First-principles data

Formula, Symmetry, Case, Theory, Remark, Result, experiment
CaMgZn₂Al, I4̄m2, -, r2SCAN, -, volume 20.6 Å³ per atom, -
sodium tetraiodoindate (NaInI₄), I4̄, -, HISS+SOC, -, calculated smallest direct gap 3.831 eV, -
KSbTe₂, R3̄m, -, PBEsol, -, volume 34.7 Å³ per atom, -
In₂NP, R3m, -, PBEsol+SOC, -, density of states within about 0.2 eV of the Fermi level 0.123 states/eV per atom, -
Y₂NiPtC, P4/mmm, -, HSE06, without LO-TO splitting, highest zone-center phonon 806 cm⁻¹, -
Ti₄RhAu, P4/mmm, -, r2SCAN, -, "resistivity times mean free path, ρλ (along c) 30.39 10⁻¹⁶ Ω m²", -
Pb₃SeTe₂, Immm, on the lattice of Ba3SeTe2, LDA, -, calculated band gap 0.72 eV, -
AlSiP, R3m, -, SCAN+rVV10, -, volume 20.3 Å³ per atom, -
cadmium bromide (CdBr₂), R3̄m, -, rVV10, -, calculated band gap 2.35 eV, -
Ti₃S₂Se₃Te, P3m1, +1.8% shear strain between [11-20] and [1-100], rVV10, without LO-TO splitting, highest zone-center phonon 332 cm⁻¹, -
Ti5Al, Cmmm, -, r2SCAN+SOC, -, volume 16.8 Å³ per atom, -
ordered Ge₀.₅Sn₀.₅S₀.₂₅Se₀.₇₅, Pmm2, -, PBEsol, -, volume 23.3 Å³ per atom, -
B₅PAs₂Sb₂, Imm2, -, PBEsol, -, lowest optical phonon at the zone centre (negative if imaginary) 96.74 cm⁻¹, -
CaSc2O4, Fd-3m, -, rigid-ion Morse (force field), -, volume 13.5 Å³ per atom, CaSc2O4 (Pnma): volume 11.80 Å³/atom (diffraction)
Sn₃SiCGe₃, Amm2, -, r2SCAN, -, density 5.352 g/cm³; mean distance to the nearest neighbour 2.408 Å; lattice constant a 4.067 Å; lattice constant b 8.156 Å; lattice constant c 11.49 Å; mean distance from Si to its nearest neighbour 2.514 Å, -
aluminum monoselenide (AlSe), P6₃/mmc, -, HSE12s, doubtful: it includes the strain energy of another functional's geometry, energy relative to the R3m structure 488.8 meV/atom, -
ordered Ca₂Mg₀.₅Zn₀.₅PAs, Cm, -, LDA+U, -, hole mass (harmonic mean over directions) 0.431 m_e, -
Na2CaSnCl6, R3, -, PBEsol, -, volume 26.7 Å³ per atom, -
ordered Mg₀.₅Hg₀.₅S, P4̄m2, -, PBEsol, -, elastic constant C13 51.68 GPa; elastic constant C33 64.81 GPa; elastic constant C44 24.07 GPa; Poisson's ratio (Hill average) 0.371; longitudinal speed of sound in a polycrystal 3.999 km/s; transverse speed of sound in a polycrystal 1.810 km/s, -
HfTiSnS₆, R3, -, rVV10, -, lowest optical phonon at the zone centre (negative if imaginary) 47.33 cm⁻¹, -
rock-salt calcium oxide, -, +1.5% shear strain between [110] and [001], r2SCAN, -, lowest optical phonon at the zone centre (negative if imaginary) 290.7 cm⁻¹, -
LuFe2Si2, I4/mmm, -, HISS, -, calculated band gap 0.00 eV, -
NbW₃, Immm, at 8 GPa, MS-B86bl, -, volume 15.8 Å³ per atom, -
Zr₂Mg, I4/mmm, -, PET-OMAD-S (machine-learned potential), -, lowest optical phonon at the zone centre (negative if imaginary) 121.2 cm⁻¹, -